Calculated properties

r²SCAN run on Ag₈Au₂InSb (C2/m, No. 12) finished: volume = 18 Å³ per atom
DFT-LDA run on NbS₃Te₃Zr₂ (Cm, No. 8) finished: volume = 23 Å³ per atom
GGA-PBEsol run on BiF₆Li (P312, No. 149) finished: volume = 13 Å³ per atom [experiment: BiF6Li (R-3): volume = 13.55 Å³/atom (diffraction)]
GGA-PBEsol run on RbSrCO3F (P-6m2) finished: volume = 16 Å³ per atom [experiment: volume = 16.65 Å³/atom (293 K, diffraction)]
r²SCAN run on Mn₂NbZr (P4/mmm, No. 123) finished: volume = 15 Å³ per atom
r²SCAN run on AgCuNa₂Se₂ (P-6m2, No. 187) finished: volume = 21 Å³ per atom
HSE12s run on Nb5Mo3 (P4/mmm), at 4.5 GPa finished: volume = 16 Å³ per atom
HSE03 run on AlMoN₂Ta₂ (P4/nmm, No. 129) finished: volume = 12 Å³ per atom
DFT-LDA run on CaMg₂Te₃ (C2/m, No. 12) finished: volume = 27 Å³ per atom
r2SCAN+rVV10 run on HfPtS₄ (P-3m1, No. 164) finished: volume = 21 Å³ per atom
HSE run on RuSiY₂ (P4/mmm, No. 123) finished: volume = 20 Å³ per atom
MACE-MPA-0 (machine-learned potential) run on Mo₅Ta (P2/m, No. 10) finished: volume = 16 Å³ per atom
r2SCANh run on K₃NbO₉Ta₂ (Cmmm, No. 65) finished: volume = 13 Å³ per atom
HSE run on AlRhW₂ (I4/mmm, No. 139) finished: volume = 15 Å³ per atom
GGA-PBEsol run on AsB₂P (P-4m2, No. 115), -1.2% uniaxial strain along [100] finished: volume = 12 Å³ per atom
r2SCAN+rVV10 run on CoB (Pnma), -0.8% biaxial strain in the (001) plane finished: volume = 7 Å³ per atom [experiment: unstrained CoB (Pnma): volume = 7.86 Å³/atom (diffraction)]